Simulation summary

[DFT (PBEsol)] RuSi2Zr6 (P-62m), lattice parameters set to Zr6RuGa2 values: density of states N(E) averaged over approximately EF ± 0.2 eV = 0.993 states/eV per atom, modulus of rigidity (Hill average) = 57.00 GPa, aggregate Young's modulus Y (VRH) = 147.2 GPa, elastic constant C11 = 188.4 GPa, elastic constant C12 = 61.47 GPa, elastic constant C13 = 98.82 GPa
[LAK] Mo2NbW4 (Cm), +1.5% equibiaxial strain in (001): density of states N(E) averaged over approximately EF ± 0.2 eV = 0.356 states/eV per atom
[r2SCAN+rVV10] Ge4InNi3Y2 (P-4m2) (remark: doubtful): density of states N(E) averaged over approximately EF ± 0.2 eV = 0.309 states/eV per atom
[BEEF-vdW] GeLaMn (P4/nmm), +2% uniaxial deformation along [001]: density of states N(E) averaged over approximately EF ± 0.2 eV = 0.838 states/eV per atom, spin polarization around the Fermi energy = -68.76 %, largest local magnetic moment (spin contribution) = 2.226 Bohr magnetons, energy relative to the unstrained structure = 0.618 meV/atom, longitudinal stress in uniaxial tension (+) or compression (−) = 0.554 GPa [measured: unstrained GeLaMn (P4/nmm): ordered moment = 2.41 μB (for Mn, 280 K, neutron powder diffraction)]
[r2SCAN meta-GGA] BaHg2P2 (P-3m1), lattice parameters set to RaHg2P2 values: density of states N(E) averaged over approximately EF ± 0.2 eV = 0.051 states/eV per atom
[DFT (PBEsol)] L12 Pt3Sn (Pm-3m): density of states N(E) averaged over approximately EF ± 0.2 eV = 0.306 states/eV per atom, average Fermi velocity = 3.082 10⁵ m/s
[DFT (PBEsol)] CoGeTi (P-62m), +0.8% uniaxial deformation along [0001]: density of states N(E) averaged over approximately EF ± 0.2 eV = 0.801 states/eV per atom, spin polarization around the Fermi energy = 2.99 %, largest local magnetic moment (spin contribution) = 0.066 Bohr magnetons, energy relative to the unstrained structure = 0.442 meV/atom, longitudinal stress in uniaxial tension (+) or compression (−) = 1.398 GPa
[PBEsol+SOC] La2Pt (R-3m): density of states N(E) averaged over approximately EF ± 0.2 eV = 1.141 states/eV per atom, average Fermi velocity = 3.124 10⁵ m/s
[DFT (PBEsol)] Rh2CoPtAl4 (R-3m): density of states N(E) averaged over approximately EF ± 0.2 eV = 0.502 states/eV per atom, spin polarization around the Fermi energy = 19.85 %, largest local magnetic moment (spin contribution) = 0.613 Bohr magnetons
[DFT-LDA] ordered In0.5Ga0.5As0.5Sb0.5 (P4/mmm), external pressure of 0.5 GPa: density of states N(E) averaged over approximately EF ± 0.2 eV = 0.524 states/eV per atom, average Fermi velocity = 8.598 10⁵ m/s
[SG4] ordered LaHg3Si0.5Ge0.5 (Amm2), lattice parameters set to La2Zn6SiGe values: density of states N(E) averaged over approximately EF ± 0.2 eV = 0.229 states/eV per atom
[HSE06 hybrid DFT] Ge2Ni2Np (I4/mmm) (remark: not the ground state): density of states N(E) averaged over approximately EF ± 0.2 eV = 0.495 states/eV per atom, spin polarization around the Fermi energy = -16.63 %, largest local magnetic moment (spin contribution) = 3.269 Bohr magnetons
[rSCAN] Ga3AlPBi3 (Pmm2): density of states N(E) averaged over approximately EF ± 0.2 eV = 0.038 states/eV per atom
[rSCAN] F3KPd (Pm-3m): density of states N(E) averaged over approximately EF ± 0.2 eV = 0.260 states/eV per atom
[r2SCAN meta-GGA] La3RuGa2Zn3 (P-62m): density of states N(E) averaged over approximately EF ± 0.2 eV = 0.823 states/eV per atom, modulus of rigidity (Hill average) = 27.82 GPa, aggregate Young's modulus Y (VRH) = 71.66 GPa, elastic constant C11 = 75.09 GPa, elastic constant C12 = 39.67 GPa, elastic constant C13 = 44.38 GPa
[r2SCAN+rVV10] 3R-S2Ta (R3m), -0.5% equibiaxial strain in (0001): density of states N(E) averaged over approximately EF ± 0.2 eV = 0.733 states/eV per atom, average Fermi velocity = 2.750 10⁵ m/s
[GW (G₀W₀@PBEsol)] C11b Ge2Mo, +2.4% equibiaxial strain in (100): density of states N(E) averaged over approximately EF ± 0.2 eV = 0.297 states/eV per atom, average Fermi velocity = 4.411 10⁵ m/s
[r2SCAN+D3(BJ)-ATM] Al7Ti (Fm-3m): density of states N(E) averaged over approximately EF ± 0.2 eV = 0.598 states/eV per atom
[LAK] Co2WZn (P4/mmm), -2.4% equibiaxial strain in (001): density of states N(E) averaged over approximately EF ± 0.2 eV = 0.555 states/eV per atom, average Fermi velocity = 4.946 10⁵ m/s
[DFT-LDA] Al4CoNi3 (Pmmm), +1% equibiaxial strain in (100): density of states N(E) averaged over approximately EF ± 0.2 eV = 0.475 states/eV per atom
[OFR2] Pt2S6V (P-3m1): density of states N(E) averaged over approximately EF ± 0.2 eV = 0.300 states/eV per atom, spin polarization around the Fermi energy = 70.54 %, largest local magnetic moment (spin contribution) = 1.309 Bohr magnetons
[r2SCAN meta-GGA] Zr2B3 (Cmcm): density of states N(E) averaged over approximately EF ± 0.2 eV = 0.356 states/eV per atom
[r2SCAN meta-GGA] BiCu3In2 (Amm2), external pressure of 5 GPa: density of states N(E) averaged over approximately EF ± 0.2 eV = 0.315 states/eV per atom
[r2SCAN+rVV10] CCdNi2Ru (P4/mmm), +3% uniaxial deformation along [100]: density of states N(E) averaged over approximately EF ± 0.2 eV = 0.390 states/eV per atom, energy relative to the unstrained structure = 7.869 meV/atom, longitudinal stress in uniaxial tension (+) or compression (−) = 6.851 GPa